DFT results

HSE06 gives tetragonal Pt3In [I4/mmm, tetragonal] (under uniaxial strain of +2.4% in the [110] direction) a cell volume per atom of 16.3 Å³ per atom. Experiment gives unstrained Pt3In (Pm-3m) a volume of 15.86 Å³/atom (diffraction).
r2SCAN predicts that tetragonal In3AuSb4 [P4/mmm, tetragonal] has a cell volume per atom of 27.0 Å³ per atom.